hexagonal NaNbO₂ (P6₃/mmc) by HSE06 (remark: without LO-TO splitting) -> highest Γ-point phonon frequency 715 1/cm
PrNdW2N6 (P21/m) by r2SCANh (remark: without LO-TO splitting) -> highest Γ-point phonon frequency 983 1/cm
cubic Na₆Fe₃(PO₄)₄ (I-43d) by r2SCAN+U (remark: without LO-TO splitting) -> highest Γ-point phonon frequency 1124 1/cm
ZrMoO5 (P4/nmm) by r2SCAN+rVV10 (remark: without LO-TO splitting) -> highest Γ-point phonon frequency 1025 1/cm
monoclinic Y₂IrO₆ (P2₁/c) by r²SCAN (remark: without LO-TO splitting) -> highest Γ-point phonon frequency 719 1/cm
LiLuSiO4 (Pnma) by r2SCANh (remark: without LO-TO splitting) -> highest Γ-point phonon frequency 1063 1/cm
monoclinic CsRbHfWB₂O₉ (P2₁) by r²SCAN (remark: without LO-TO splitting) -> highest Γ-point phonon frequency 1363 1/cm
SrZnSiS4 (P31) by r2SCAN+rVV10 (remark: without LO-TO splitting) -> highest Γ-point phonon frequency 551 1/cm
triclinic MgGa(CN₂)₂(OH) (P1) by r2SCANh (remark: without LO-TO splitting) -> highest Γ-point phonon frequency 3778 1/cm
monoclinic GaAlO₃ (Cc) by r²SCAN (remark: without LO-TO splitting) -> highest Γ-point phonon frequency 973 1/cm
cubic RbTaO₃ (rubidium tantalate) (Fd-3m) by r²SCAN (remark: without LO-TO splitting) -> highest Γ-point phonon frequency 861 1/cm
beta-gallium nitride by r²SCAN (remark: without LO-TO splitting) -> highest Γ-point phonon frequency 546 1/cm [observed: highest zone-centre phonon 552 cm⁻¹]
hexagonal Al₂WO₆ (P6/mcc) by r2SCAN0 (remark: without LO-TO splitting) -> highest Γ-point phonon frequency 1006 1/cm
monoclinic TiGeO₄ (P2₁/c) by r²SCAN (remark: without LO-TO splitting) -> highest Γ-point phonon frequency 822 1/cm
pseudobrookite-type Sc₂TiO₅ by r²SCAN (remark: without LO-TO splitting) -> highest Γ-point phonon frequency 783 1/cm
Na12Sr2Ca(CN2)9 (P-3m1) by r²SCAN (remark: without LO-TO splitting) -> highest Γ-point phonon frequency 2144 1/cm